GGA-PBEsol run on Rb2InBiBrCl5 in P1 finished: electron effective mass = 0.43 electron masses
r2SCAN+D3(BJ) run on Ga3Al2N4P in R3m, +1% biaxial strain in the (10-10) plane, other dimensions held finished: density of states within about 0.2 eV of the Fermi level = 0.064 states/eV per atom, energy relative to the unstrained cell = 3.013 meV/atom, mean in-plane stress, positive in tension = 3.901 GPa
AM05 run on MgMnSn in P4/nmm, tetragonal finished: density of states within about 0.2 eV of the Fermi level = 0.741 states/eV per atom, spin polarisation near the Fermi level = -23.09 %, largest spin moment on one atom = 2.542 μB
r2SCAN+D3(BJ)-ATM run on ZrAuCl6 in P-1, triclinic, biaxially strained by -2% in the (010) plane finished: density of states within about 0.2 eV of the Fermi level = 0.570 states/eV per atom, energy relative to the unstrained cell = 4.702 meV/atom, mean in-plane stress, positive in tension = -1.519 GPa
GGA-PBEsol run on GaAl2As3 in Imm2, at 2 GPa finished: lowest optical phonon at the zone centre (negative if imaginary) = 77.66 cm⁻¹, mean lattice thermal conductivity at 300 K = 41.09 W/(m K), mean lattice thermal conductivity at 300 K with a single isotope of each element = 41.48 W/(m K)
HSE run on Co3Si in Fm-3m, cubic finished: magnetic moment = 1.1 μB per atom
PET-MAD-S 1.6 (machine-learned potential) run on In3PAsSb in P3m1, trigonal finished: elastic constant C44 = 22.18 GPa, Poisson's ratio (Hill average) = 0.302, Vickers hardness (empirical estimate) = 3.662 GPa, longitudinal speed of sound in a polycrystal = 3.994 km/s, transverse speed of sound in a polycrystal = 2.126 km/s, elastic Debye temperature = 228.8 K
GGA-PBEsol run on ZrIrGe in P-6m2, hexagonal finished: bulk modulus = 196 GPa
GGA-PBEsol run on Ca4TeSeF4 in Cmmm, orthorhombic, biaxially strained by +1% in the (001) plane finished: energy relative to the unstrained cell = 1.156 meV/atom, mean in-plane stress, positive in tension = 1.018 GPa
PBEsol+DMFT run on CuO in F-43m, -1.2% uniaxial strain along [110] finished: largest lasting moment of a d shell in the paramagnet = 0.934 μB, largest instantaneous moment of a d shell = 0.972 μB
PBEsol+U run on BaZrV2O8 in P-3m1, trigonal finished: electron effective mass = 1.11 electron masses
r²SCAN run on Be2SnSiAs4 in I-4, tetragonal, biaxially strained by +0.8% in the (110) plane finished: lowest optical phonon at the zone centre (negative if imaginary) = 101.4 cm⁻¹
r²SCAN run on Na2Li2TiO4 in C2/m, monoclinic finished: density = 2.914 g/cm³, mean distance to the nearest neighbour = 1.990 Å, lattice constant a = 10.77 Å, lattice constant b = 3.069 Å, lattice constant c = 7.574 Å, β of the conventional cell = 128.6 °
PET-OMAD-S (machine-learned potential) run on Cs3RbTe2 in P-4m2 finished: lowest optical phonon at the zone centre (negative if imaginary) = 38.08 cm⁻¹
LAK run on CN2OS2 in P212121, orthorhombic finished: electron effective mass = 2.23 electron masses
OFR2 run on BaTlS6I in P-6m2 finished: volume = 31 Å³ per atom
r2SCAN+rVV10 run on Sc6AlN7 in Immm, orthorhombic finished: formation energy = -2.1 eV per atom
PET-MAD-S 1.6+D3(BJ) (machine-learned potential) run on elpasolite (NaK2AlF6) finished: volume = 13 Å³ per atom; vs measured: volume 13.36 Å³/atom (diffraction)
OFR2 run on Sn2Si7C in R3m, rhombohedral, biaxially strained by +0.75% in the (0001) plane finished: computed band gap = 0.0 eV
GGA-PBEsol run on AlTiTa in P4/nmm, tetragonal finished: bulk modulus = 135 GPa
GGA-PBEsol run on rock-salt zirconium carbide, ε_biax = +3% in the (110) plane, all other strains zero finished: computed band gap = 0.0 eV
MACE-MPA-0 (machine-learned potential) run on ZrNbSiC in P63mc finished: shear modulus (Hill average) = 89.08 GPa, Young's modulus (Hill average) = 225.7 GPa, elastic constant C11 = 253.5 GPa, elastic constant C12 = 104.3 GPa, elastic constant C13 = 118.5 GPa, elastic constant C33 = 262.4 GPa
HSE run on Pb2MgS3 in P-3m1 finished: computed band gap = 0.9 eV
r²SCAN run on Ba3Ti2SnO9 in P-3m1 (remark: doubtful) finished: electron effective mass = 1.43 electron masses